DFT results

In<sub>8</sub>Se (space group I4/mmm) / r²SCAN+rVV10 / net spin moment: 0.00 μ_B/atom
Zr<sub>4</sub>Co<sub>2</sub>In<sub>4</sub>Sn (space group Cmmm) / DFT-r2SCAN / net spin moment: 0.00 μ_B/atom
P<sub>2</sub>S<sub>3</sub> (space group Pnma) / HSE06+D3 / net spin moment: 0.00 μ_B/atom
CdGa<sub>4</sub>As<sub>4</sub>Se (space group R3m) / DFT-r2SCAN / net spin moment: 0.00 μ_B/atom
Y2Ag3 (space group I4/mmm) / DFT-r2SCAN / net spin moment: 0.00 μ_B/atom
CrSBr (space group F-43m) / DFT-r2SCAN / net spin moment: 1.00 μ_B/atom [expt.: CrSBr (orthorhombic layered van der Waals, Pmmn): saturation moment per atom = 0.9167 μB (single crystal, in a saturating field, magnetization)]
CrTi4N5 (space group I4/mmm) / DFT-r2SCAN / net spin moment: 0.23 μ_B/atom
CaAg<sub>2</sub>SnS<sub>4</sub> (space group I-42m) / r²SCAN+rVV10 / net spin moment: 0.00 μ_B/atom
TiVO3 (space group R3c) / r²SCAN+U / net spin moment: 0.00 μ_B/atom
Ba<sub>6</sub>IrO<sub>2</sub> (space group C2/c) / DFT-r2SCAN / net spin moment: 0.07 μ_B/atom
ZrTe5 (space group Cmcm) / optB86b-vdW / net spin moment: 0.00 μ_B/atom
RaAg<sub>2</sub>GeS<sub>4</sub> (space group I-42m) / r²SCAN+rVV10 / net spin moment: 0.00 μ_B/atom